Ba2TiSnO6 (Fm-3m) / PET-MAD-S 1.6+D3(BJ) (machine-learned potential) / volume: 13 Å³/atom
Si5C (P-6m2), -2% uniaxial strain along [1-100] / hybrid DFT (HSE06) / volume: 16 Å³/atom
Cu3Au-type Ni3Sn, +1.5% biaxial strain in the (001) plane / HSE12 / volume: 13 Å³/atom [observed: unstrained Ni3Sn (Pm-3m): volume = 13.03 Å³/atom (diffraction)]
K4ZnSb2 (R-3m) / PET-OMAD-S+D3(BJ) (machine-learned potential) / volume: 38 Å³/atom
Ga4SiGeS2 (I-4) / DFT-PBEsol / volume: 22 Å³/atom
CdSiPBi (I212121), +2.4% uniaxial strain along [010] / r2SCAN+D4 / volume: 27 Å³/atom
Ba2Mg2SiGe (Pmc2_1) / WC / volume: 27 Å³/atom
MgSn4Se5 (R-3m) / DFT (r2SCAN) / volume: 26 Å³/atom
Pd7In (Fm-3m) / DFT (r2SCAN) / volume: 15 Å³/atom
Ag2CaSiTe4 (I-42m) / DFT-PBEsol / volume: 32 Å³/atom
Sn3S2Se4 (P3m1), +1% uniaxial strain along [0001] / SevenNet-l3i5+D3(BJ) (machine-learned potential) / volume: 25 Å³/atom
CsSrI3 (Cmcm) / PET-OMat-S (machine-learned potential) / volume: 50 Å³/atom
W4Nb3Mo (Cm) / HISS+SOC / volume: 16 Å³/atom
calcium chloride (CaCl2) (R-3m) / rVV10 / volume: 27 Å³/atom [observed: CaCl2 (Pnnm): volume = 28.09 Å³/atom (diffraction)]
Sr3S2Se (P-3m1) / DFT (LDA) / volume: 27 Å³/atom
Ca4Co (Pm-3m) / MACE-MPA-0 (machine-learned potential) / volume: 34 Å³/atom
BiN2F5 (Immm) / PET-OMAD-S+D3(BJ) (machine-learned potential) / volume: 18 Å³/atom
Ca5As8 (C2/m) / PET-OMAD-S+D3(BJ) (machine-learned potential) / volume: 23 Å³/atom
CaPdZnGe (R3m) / DFT (r2SCAN) / volume: 21 Å³/atom
Ti3Ru4Pt (Pmmm) / DFT-PBEsol / volume: 14 Å³/atom
MgRh2In (Fm-3m) / N12 / volume: 15 Å³/atom
ordered La2Se1.5S1.5 (Pmc2_1) / PET-OMat-S (machine-learned potential) / volume: 27 Å³/atom
zinc-blende InP (F-43m) / r2SCAN50 / volume: 25 Å³/atom [observed: volume = 25.41 Å³/atom (diffraction)]
ordered HgSe0.4Te0.6 (R3m) / DFT (r2SCAN) / volume: 33 Å³/atom